{"formula": "Ba2 Br2 Mg1 S2", "sg": "I4/mmm", "xc": "HSE", "calculated minimum direct band gap [eV]": 3.824}
{"formula": "In1 Sb1 Se3", "sg": "R3c", "experimental value": "In1 Sb1 Se3 (Pnma): band gap 0.92 eV (optical measurement)", "xc": "HSE", "calculated minimum direct band gap [eV]": 1.501, "hole conductivity effective mass (directional harmonic mean) [m_e]": 0.725}
{"formula": "AlBAs2", "sg": "R3m", "case": "-3% uniaxial strain along [1-100]", "xc": "HSE", "calculated minimum direct band gap [eV]": 1.310, "strain energy [meV/atom]": 8.732, "σ (uniaxial, tension positive) [GPa]": -5.154}
{"formula": "B2 C2 Mg1", "sg": "I4/mcm", "xc": "GGA-PBEsol", "calculated minimum direct band gap [eV]": 1.390}